Calculated properties

crystal & space group & functional & theoretical direct gap E_g,dir [eV] & experimental value \\
\hline
tetragonal Ga₃P₂Sb & P4̄m2 & r²SCANh & 1.236 & Ga3P2Sb (alloy, F-43m): band gap 1.7 eV (film, spectroscopic ellipsometry) \\